Computed values

With r²SCAN, we obtain for orthorhombic PbCa2Te3 [Immm, orthorhombic] a volume per atom of 33.5 A^3/atom.
Calculations on hexagonal Al3CuY3Ge2 [P-62m, hexagonal] with MS2 yield a volume per atom of 19.4 A^3/atom.
With GGA-PBEsol, we obtain for rhombohedral AlBN2 [R3m, rhombohedral] a volume per atom of 8.2 A^3/atom.
With GGA-PBEsol, we obtain for orthorhombic Al5WTi2 [Pmm2, orthorhombic] a volume per atom of 15.4 A^3/atom.
With r²SCAN, we obtain for thortveitite-type Lu2Si2O7 (P = 8 GPa) a volume per atom of 11.9 A^3/atom. Experiment gives Lu2Si2O7 (C2/m) at ambient pressure a volume of 12.51 Å³/atom (293 K, diffraction).
With MACE-MPA-0 (machine-learned potential), we obtain for orthorhombic BaO2 [Immm, orthorhombic] a volume per atom of 18.7 A^3/atom. In the lab, BaO2 (I4/mmm) shows a volume of 16.33 Å³/atom (diffraction).
With HISS, we obtain for Zr5Li [P4/mmm] a volume per atom of 22.8 A^3/atom.
Calculations on trigonal Ni2Pt7 [P-31m, trigonal] (P = 7.5 GPa) with MEAM (force field) yield a volume per atom of 13.9 A^3/atom.
With HSEsol, we obtain for tetragonal CoZr5 [P4/mmm, tetragonal] a volume per atom of 20.1 A^3/atom.
With GGA-PBEsol, we obtain for Zn3PI3 [Pm] (-1.2% uniaxial strain along [100]) a volume per atom of 28.7 A^3/atom.
Calculations on tetragonal HgBaAsH [P4/nmm, tetragonal] (-1.5% (001) biaxial strain) with HSE (remark: doubtful: it relaxed to a cell whose proportions differ from the given one's by over 8%) yield a volume per atom of 22.9 A^3/atom.
Calculations on orthorhombic IrSrGe3 [Fmm2, orthorhombic] with PET-MAD-S 1.6 (machine-learned potential) yield a volume per atom of 20.2 A^3/atom.
With PET-OMat-S (machine-learned potential), we obtain for rhombohedral ordered Mg0.75Cd0.25S0.25Te0.75 [R3m, rhombohedral] a volume per atom of 31.8 A^3/atom.
Calculations on monoclinic Pb2Zn3SiP6 [C2, monoclinic] with HSE yield a volume per atom of 22.1 A^3/atom.
With LDA, we obtain for In2GaP3 [I-4m2] (at 4 GPa) a volume per atom of 22.0 A^3/atom.
With PET-OMat-S (machine-learned potential), we obtain for rhombohedral TlNaSe2 [R3m, rhombohedral] a volume per atom of 26.9 A^3/atom.